{"formula": "α-alumina", "case": "at 5 GPa", "xc": "DFT (LDA)", "remark": "without LO-TO splitting", "top optical phonon [cm-1]": 777, "experiment": "Al2O3 (corundum, R-3c) at ambient pressure: highest zone-centre phonon 751 cm⁻¹ (ceramic, Raman backscattering)"}
{"formula": "ScTaO4", "sg": "Pbcn", "xc": "MACE-MPA-0 (machine-learned potential)", "remark": "without LO-TO splitting", "top optical phonon [cm-1]": 823}
{"formula": "Ge3 N2 P2", "sg": "P2_1/m, #11", "xc": "PET-OMat-S (machine-learned potential)", "remark": "without LO-TO splitting", "top optical phonon [cm-1]": 808}
{"formula": "rock-salt scandium antimonide", "sg": "Fm-3m, #225", "xc": "DFT-PBEsol", "remark": "without LO-TO splitting", "top optical phonon [cm-1]": 219}
{"formula": "Ba1 Ca2 O9 Sn3", "sg": "P4/mmm, #123", "xc": "rigid-ion Morse (force field)", "remark": "without LO-TO splitting", "top optical phonon [cm-1]": 797}
{"formula": "Ni3 Ru1 Si4", "sg": "Pm, #6", "xc": "GFN1-xTB (tight binding)", "remark": "without LO-TO splitting", "top optical phonon [cm-1]": 353}
{"formula": "HgBr2 (mercuric bromide)", "case": "ultrathin sheet", "xc": "DFT-PBE", "remark": "without LO-TO splitting", "top optical phonon [cm-1]": 156}
{"formula": "hcp iridium", "xc": "PET-OMat-S (machine-learned potential)", "remark": "without LO-TO splitting", "top optical phonon [cm-1]": 194}
{"formula": "Hf1 O6 Sc2 Sr1", "sg": "R32, #155", "xc": "SevenNet-0 (machine-learned potential)", "remark": "without LO-TO splitting", "top optical phonon [cm-1]": 714}
{"formula": "HfPtS4", "sg": "P2/m", "case": "+2% biaxial strain in the (100) plane", "xc": "PBE+D3(BJ)", "remark": "without LO-TO splitting", "top optical phonon [cm-1]": 338}
{"formula": "Fe1 Pt1", "sg": "Pm-3m, #221", "xc": "DFT-PBE", "remark": "not the ground state; without LO-TO splitting", "top optical phonon [cm-1]": 160}
{"formula": "hcp silver", "xc": "DFT (r2SCAN)", "remark": "without LO-TO splitting", "top optical phonon [cm-1]": 166}
{"formula": "ordered GaP0.5As0.5", "sg": "P3m1, #156", "case": "fixed In2PAs cell", "xc": "DFT-PBEsol", "remark": "without LO-TO splitting", "top optical phonon [cm-1]": 263}
{"formula": "ordered W0.75Mo0.25O3", "sg": "P4, #75", "case": "ε_biax = -1% in the (001) plane", "xc": "PET-OMAD-S (machine-learned potential)", "remark": "without LO-TO splitting", "top optical phonon [cm-1]": 1044}
{"formula": "wurtzite CuCl", "sg": "P63mc", "case": "+1.6% uniaxial strain along [1-100], other dimensions held", "xc": "GFN1-xTB (tight binding)", "remark": "without LO-TO splitting", "top optical phonon [cm-1]": 250, "experiment": "unstrained CuCl (F-43m): highest zone-centre phonon 173 cm⁻¹ (single crystal, 80 K, Raman)"}
{"formula": "rutile NiF2", "sg": "P42/mnm", "case": "+1.6% biaxial strain in the (001) plane, other dimensions held", "xc": "MACE-MPA-0 (machine-learned potential)", "remark": "without LO-TO splitting", "top optical phonon [cm-1]": 452}
{"formula": "wurtzite indium antimonide", "sg": "P6_3mc, #186", "xc": "DFT-PBEsol", "remark": "without LO-TO splitting", "top optical phonon [cm-1]": 174, "experiment": "InSb (zincblende, F-43m): highest zone-centre phonon 179.6 cm⁻¹ (300 K, polarized micro-Raman)"}
{"formula": "Co1 Cu1", "sg": "P-6m2, #187", "xc": "DFT-PBEsol", "remark": "without LO-TO splitting", "top optical phonon [cm-1]": 277}
{"formula": "As1 B2 N1", "sg": "P-4m2, #115", "case": "fixed B2NP cell", "xc": "MACE-MPA-0 (machine-learned potential)", "remark": "doubtful: it relaxed to a cell whose proportions differ from the given one's by over 8%; without LO-TO splitting", "top optical phonon [cm-1]": 851}
{"formula": "FeSe (iron selenide)", "sg": "P4/nmm, #129", "case": "fixed FeTe cell", "xc": "DFT (LDA)", "remark": "without LO-TO splitting", "top optical phonon [cm-1]": 361}
{"formula": "CdTe (cadmium telluride)", "case": "at 1 GPa", "xc": "DFT-PBEsol", "remark": "without LO-TO splitting", "top optical phonon [cm-1]": 147, "experiment": "CdTe (F-43m) at ambient pressure: highest zone-centre phonon 141 cm⁻¹ (Raman scattering)"}
{"formula": "GaAlNP", "sg": "P3m1", "case": "+2.4% uniaxial strain along [11-20], other dimensions held", "xc": "DFT (LDA)", "remark": "without LO-TO splitting", "top optical phonon [cm-1]": 661}
{"formula": "Cl1 Hf2 N1", "sg": "P-6m2, #187", "xc": "PET-OMat-S (machine-learned potential)", "remark": "without LO-TO splitting", "top optical phonon [cm-1]": 455}
{"formula": "WHfTe4", "case": "sheet", "xc": "DFT-PBE", "remark": "without LO-TO splitting", "top optical phonon [cm-1]": 201}
{"formula": "MgTiO3 (magnesium titanate)", "sg": "C2/c, #15", "xc": "DFT-PBE", "remark": "without LO-TO splitting", "top optical phonon [cm-1]": 851, "experiment": "MgTiO3 (R-3): highest zone-centre phonon 714 cm⁻¹ (powder, 293 K, Raman spectroscopy)"}
{"formula": "C1 N2 Sn1", "sg": "R-3m, #166", "xc": "optB88-vdW", "remark": "without LO-TO splitting", "top optical phonon [cm-1]": 1830}
{"formula": "Ga2 Ge1 Mg1 N4", "sg": "Pmm2, #25", "case": "ε_biax = -2% in the (001) plane", "xc": "DFT-PBEsol", "remark": "without LO-TO splitting", "top optical phonon [cm-1]": 768}
{"formula": "Hf1 Pt1 Si1", "sg": "Pnma, #62", "case": "ε_biax = +0.5% in the (001) plane", "xc": "DFT-PBEsol", "remark": "without LO-TO splitting", "top optical phonon [cm-1]": 392}
{"formula": "Lu2In3Al3", "sg": "Pmm2", "xc": "PET-OMAD-S (machine-learned potential)", "remark": "without LO-TO splitting", "top optical phonon [cm-1]": 238}
{"formula": "P1 Pd1 Pt1", "sg": "P-62m, #189", "xc": "PET-OMat-S (machine-learned potential)", "remark": "without LO-TO splitting", "top optical phonon [cm-1]": 359}
{"formula": "Mg1 Pb1 S2", "sg": "R3m, #160", "xc": "rev-vdW-DF2", "remark": "without LO-TO splitting", "top optical phonon [cm-1]": 330}
{"formula": "Mn4N (tetramanganese nitride)", "sg": "P-43m, #215", "xc": "DFT (LDA)", "remark": "without LO-TO splitting", "top optical phonon [cm-1]": 586}